DFT results

* ZrRuAl (Cmcm, no. 63): AM05 V/N 17 Å³ per atom
* Zr2Ta2C3Si (Imm2): DFT-PBEsol V/N 13 Å³ per atom
* Mg3Al (Fmmm, no. 69): DFT-HSE06 V/N 21 Å³ per atom
* KAgSe (P6_3/mmc, no. 194): BEEF-vdW V/N 29 Å³ per atom; vs measured: KAgSe (P4/nmm): volume = 25.84 Å³/atom (diffraction)